DFT results

compound; symmetry; case; theory; remark; result; experiment
Cu4FeGe2S7; C2, #5; -; r²SCAN; -; "volumetric mass density 4.40 g/cm3; signed distance to the hull of all other phases (positive above) 0 meV/atom; atomisation energy per atom 3.93 eV/atom"; density = 4.35 g/cm³ (monoclinic, X-ray density)
Cu3ZnW4O16; P1, #1; -; Boltzmann equation in r²SCAN+U; without scattering by spins; "r2SCAN+U Boltzmann-transport phonon thermal conductivity anisotropy factor (highest/lowest direction) at T = 300 K 2.77; lattice thermal conductivity along the least conductive direction at 300 K (BTE, r2SCAN+U) 2.12 W/mK; κ_l,avg (300 K, phonon BTE, r2SCAN+U) 3.95 W/mK; orientationally averaged lattice contribution to the thermal conductivity for a crystallite size of 50 nm at 300 K (DFT+U, r2SCAN functional) 2.7 W/mK"; -
Nb2O2(Se2O5)(SeO3)2; Pc, #7; -; r²SCAN+rVV10; -; "volumetric mass density 4.40 g/cm3; signed distance to the hull of all other phases (positive above) -14 meV/atom; atomisation energy per atom 4.80 eV/atom"; -
Sm2Cu2Cd; P4/mbm; -; r²SCAN, from the optical spectrum; -; Drude plasma energy ħω_p 3.95 eV; -
KLuZnTe3; Cmcm, #63; -; r²SCAN+rVV10; -; "G 13 GPa; Young's modulus E 33 GPa"; -
Cs3ErTe3; C2/m, #12; -; r²SCAN+rVV10; -; "volumetric mass density 4.36 g/cm3; signed distance to the hull of all other phases (positive above) 47 meV/atom"; -
CuInF6; R-3, #148; -; HSE06; without scattering by spins; "κ_L along a at 300 K (HSE06, BTE) 4.98 W/mK; HSE06 phonon thermal conductivity in the b direction at 300 K from Boltzmann transport theory 4.98 W/mK; c-axis lattice thermal conductivity at 300 K from the Boltzmann transport equation with HSE06 7.19 W/mK; κ_L,avg (300 K, isotopically pure, BTE, HSE06) 5.72 W/mK; phonon thermal conductivity in the direction of highest conductivity at 300 K from HSE06 Boltzmann transport calculations 7.19 W/mK"; -
rhombohedral dysprosium oxide fluoride; -; -; r²SCANh; 4f levels left out; calculated energy band gap 6.41 eV; -
ε-Ag3Sn; Pmmn; -; r²SCAN; -; V/N 18.8 Å³/atom; volume = 18.49 Å³/atom (diffraction)
Dy2O2IBr; P4mm, #99; -; BSE on r²SCAN; -; "oxygen K-edge XANES linear dichroic signal 1.41 Mb; BSE depth of the lowest-energy O K-edge XAS peak below the CBM 0.8 eV"; -
lithium nickel borate; P-6, #174; -; r²SCAN+U; the magnetic order is undecided; net magnetization 0.11 μB/atom; -
Hf8Ni4N(011); Imma, #74; nonmagnetic calculation; r²SCAN; -; surface energy 2.17 J/m²; -